PET-OMAD-S (machine-learned potential) gives WMoRh3Al7 in P312, trigonal an energy of formation of -0.37 eV per atom.

As measured, Sn (I41/amd) at ambient pressure has a volume of 27.06 Å³/atom (298 K, diffraction). PET-MAD-S 1.6 (machine-learned potential) predicts that body-centered cubic Sn (under 0.5 GPa) has a volume of 26.4 Å³ per atom.

AM05 predicts that NaLiTa2O6 in R3 (-1% biaxial strain in the (10-10) plane) (remark: doubtful) has a mean electron mass of 0.86 electron masses.

DFT-LDA gives Si2CO6 in C2 (at 6 GPa) a calculated smallest direct gap of 6.791 eV.